Q: What does DFT (LDA) give for InBrCl₂ in P1?
A: The calculated energy band gap is 2.87 eV.

Q: What does DFT-PBEsol give for CdHg3SeTe3 in Amm2?
A: The mean atomic volume is 33.1 Å^3/atom.

Q: What does hybrid DFT (HSE06) give for GeSi₇ in P4̄m2 (under biaxial strain of +4.5% in the (001) plane, other dimensions fixed)?
A: The calculated energy band gap is 0.77 eV.

Task: estimate the DFT-PBEsol result for Ag2InO4 in I41/a (remark: without LO-TO splitting).
Answer: highest optical phonon frequency at Γ 554 1/cm

Task: estimate the PET-OMAD-S (machine-learned potential) result for KNaLi₂Be₄Sb₂P₂ in Cm.
Answer: bulk modulus B 44 GPa

Q: What does DD-RSH-CAM+SOC give for Cs₂KZrOH₅ in I4mm?
A: The calculated minimum direct energy gap is 5.355 eV.

Q: What does MACE-MPA-0 (machine-learned potential) give for Ni4In5Sn3 in P-43m?
A: The polycrystalline shear wave velocity is 2.164 km s⁻¹ and the elastic Debye temperature θ_D is 263.6 K.

Task: estimate the DFT-PBEsol result for Mg₂In₂IBr₃Cl₂ in Fmmm (remark: doubtful: the cell and its end members may not have kept one structure).
Answer: MgInBr₂Cl–MgInI₂Cl mixing energy (P4/mmm endmembers as reference) 5.579 meV atom⁻¹

Q: What does GW (G0W0@HSE06) give for Sc2Te2Se in Cc (+3% shear strain between [010] and [001])?
A: The calculated energy band gap is 1.55 eV.

Task: estimate the mBJ result for α-PbO₂ (sheared by +2.4% between the [001] and [100] axes) (remark: doubtful: the gap is so narrow that the bands may be crossed or inverted).
Answer: calculated minimum direct energy gap 0.084 eV

Task: estimate the DFT-PBEsol result for HfTi2IrAu2Al3 in Amm2.
Answer: bulk modulus B 155 GPa

Q: What does hybrid DFT (HSE06) give for Hf₂CSi in P6₃/mmc?
A: The electronic DOS in a window of about ±0.2 eV centered on the Fermi energy is 0.255 states/eV per atom, the modulus of rigidity (Hill average) is 118.0 GPa, the aggregate Young's modulus Y (VRH) is 288.1 GPa, the C11 is 311.0 GPa, the C12 is 77.41 GPa and the C13 is 113.2 GPa.

Q: What does PET-OMat-S (machine-learned potential) give for Au₄Ag in I4/mmm?
A: The bulk modulus B is 123 GPa.

Q: What does DFT-PBEsol give for Lu₂BiAsO₈ in C2 (constrained to the Lu₂BiSbO₈ lattice) (remark: doubtful)?
A: The ε_∞ (isotropic average) is 5.367 and the directionally averaged long-wavelength refractive index is 2.317.

Q: What does hybrid DFT (HSE06) give for YZn₂Ge in P4/mmm?
A: The bulk modulus B is 72 GPa.

Task: estimate the DFT (r2SCAN) result for SnS2 in Fd-3m (+5.4% shear strain between [001] and [110]) (remark: without LO-TO splitting).
Answer: highest optical phonon frequency at Γ 329 1/cm
Experiment gives unstrained SnS2 (P-3m1) a highest zone-centre phonon of 339 cm⁻¹ (single crystal, room-temperature far-infrared reflectivity).